Compound, Space group, System, measured, Method, Calculated band gap [eV]
CuGaSTe, "R3m, No. 160", -, -, HSE06+D3(BJ), 0.61
nickel silver sulfide Ni2AgS4, "P2/m, No. 10", under 9 GPa, -, PBEsol+DMFT, 0.00
titanium nickel platinum arsenide Ti3Ni3PtAs4, "Cm, No. 8", -, -, BEEF-vdW, 0.66
cobalt tin chloride CoSnCl6, "R-3, No. 148", -, -, MN15, 5.10
B20 ruthenium monosilicide, -, -0.75% equibiaxial strain in (111), unstrained RuSi (P213): band gap = 0.31 eV (activated resistivity), HSE06 hybrid DFT, 0.74
In4AuSb5, R-3m, -, -, TASK, 0.00
platinum tantalum telluride PtTa2Te6, "P-1, No. 2", -, -, N12-SX, 0.00
18R-zinc sulphide, -, -, "ZnS (phase not stated): band gap = 3.54 eV (300 K, direct)", B1WC, 3.33
PbZrO3, R-3c, -, -, HSE06 hybrid DFT, 3.83
WMo3S4Se2Te2, "P3m1, No. 156", P3m1 atomic arrangement with 0% mixed pairs, -, PBEsol+DMFT, 0.00
barium silver gallium oxide Ba4AgGaO6, "Cmcm, No. 63", under 20 GPa, -, r²SCAN+rVV10, 2.34
SrTa2V2O11, Cm, -, -, RS-DDH, 4.72
Mo5Ru, P4/mmm, -, -, BEEF-vdW, 0.00
vanadium molybdenum phosphide VMoP2, "P63/mmc, No. 194", at the lattice parameters of MnMoP2, -, LDA (VWN), 0.00
HgPbZn2S3Se, Cm, -, -, DFT (PBEsol), 1.04
MgHfNi4 intermetallic, "F-43m, No. 216", "-3.6% biaxial strain parallel to (001), zero out-of-plane strain", -, OFR2, 0.00
RuS4, C2/c, -, -, PBEsol+DMFT, 0.00
Sn2GeZnO4, "Pm, No. 6", -, -, r²SCAN+rVV10, 0.53
KSnAs, P63mc, "+2% biaxial strain in the (10-10) plane, other dimensions held", "unstrained KSnAs (P63mc): optical gap = 0.65 eV (from a Tauc plot for an indirect gap, at an unstated temperature, by diffuse reflectance)", GW (G₀W₀@PBEsol), 0.37
copper cadmium indium selenide Cu2CdIn2Se5, "Cm, No. 8", "+1.6% biaxial strain parallel to (001), zero out-of-plane strain", -, DFT (PBEsol), 0.00
Cu7Ag intermetallic, "P-6m2, No. 187", -1.5% equibiaxial strain in (10-10), -, TASK, 0.00
CaYCu2Sn2 intermetallic, "P-3m1, No. 164", -, -, HSE06 hybrid DFT, 0.00
tungsten zirconium selenide WZrSe4, "Cmm2, No. 35", -, -, rev-vdW-DF2, 0.00
indium aluminum oxide InAlO3, "R3c, No. 161", at the lattice parameters of BiAlO3, -, mBJ, 3.66
WCu4, R-3m, -, -, HSE06 hybrid DFT, 0.00
titanium niobium molybdenum silicide Ti2NbMoSi4, "Pmmm, No. 47", -, -, HSE06 hybrid DFT, 0.00
strontium uranium magnesium oxide Sr2UMgO6, "Fm-3m, No. 225", -, -, TASK, 2.67
iron silicide Fe11Si5, "Pm-3m, No. 221", -, -, HISS, 0.00
Hg3S2Se, P-4m2, P-4m2 order with 22% unlike pairs, -, r2SCAN meta-GGA, 0.00
Ti2SiCrC4, "P3m1, No. 156", -, -, HSE06 hybrid DFT, 0.31
GeI3, R-3, -, -, r²SCAN+D3(BJ), 2.09
tantalum vanadium nitride TaVN, "P4/nmm, No. 129", -, -, DFT (PBEsol), 0.00